At the HSE level, Zr8Cr8Ag7LiS32 (Fmm2) shows a calculated band gap of 1.46 eV.

At the HSE level, CaPrAlO4 (I4mm) (remark: 4f levels left out) shows a calculated band gap of 4.51 eV.

At the HSE level, Bi24OsSb7S48 (P1) shows a calculated band gap of 1.24 eV.

At the HSE level, the calcium palladium nitride Ca3PdN (Pnma) shows a calculated band gap of 0.00 eV.

At the G0W0 with spin-orbit coupling level, ZnBeGe2N4 (Pc) shows a calculated band gap of 4.31 eV.

At the HSE level, Mg2HgS3 (Cc) shows a calculated band gap of 2.83 eV.

At the r²SCAN+rVV10 level, Sc3P2 (Pnma) shows a calculated band gap of 0.00 eV.

According to r²SCAN+U, Mn2BaSi2O7 (C2/c) has a calculated band gap of 3.14 eV.

At the r²SCAN level, the sodium oxide Na32O15 (Im-3m) (no spin) shows a calculated band gap of 1.31 eV.

According to r²SCAN, La2ZnFeO6 (C2/m) has a calculated band gap of 0.59 eV.

According to HSE, the barium copper hafnium selenide Ba2Cu2HfSe5 (C2/m) has a calculated band gap of 0.75 eV.

At the evGW0 level, Tl4KSe2I (I4/mcm) shows a calculated band gap of 1.11 eV.

When CuIn0.5Ga0.5Te2 (alloy, I-42d) is measured, the band gap is 1.27 eV (film, optical absorption). At the DD-r²SCANH with spin-orbit coupling level, ordered CuIn0.5Ga0.5Te2 (I-4) shows a calculated band gap of 0.91 eV.

According to HSE, Cs2ZrO8P2 (Pnma) has a calculated band gap of 6.61 eV.

At the HSE06+D3 level, CdGa2SiAs4 (I-42m) shows a calculated band gap of 1.42 eV.

In the lab, KNa2Sb (Fm-3m) shows a band gap of 1.0 eV (cubic, AlCu2Mn type, p-type). According to HSE, the potassium sodium antimonide KNa2Sb (Fm-3m) has a calculated band gap of 1.50 eV.

At the r²SCAN+D4 level, ZrH2As2O6 (P-3m1) shows a calculated band gap of 4.86 eV.

According to HSE, double perovskite WMgBa2O6 (Fm-3m) has a calculated band gap of 4.34 eV.

According to HSE, Mn2TiSe6 (P-3m1) has a calculated band gap of 0.00 eV.

At the HSE level, ordered Ta0.5Nb0.5O2 (I4_1/a) shows a calculated band gap of 1.49 eV.

According to an optimally tuned hybrid, TmCuMo2O8 (P2/c) (remark: 4f levels left out) has a calculated band gap of 1.67 eV.

According to HSE, the barium cobalt oxide Ba3CoO5 (Pnma) has a calculated band gap of 2.06 eV.

According to DD-r²SCANH with spin-orbit coupling, Zn16SnGe8Si7N32 (P1) has a calculated band gap of 4.43 eV.

According to r²SCAN, the tantalum carbide Ta3C2 (Immm) has a calculated band gap of 0.00 eV.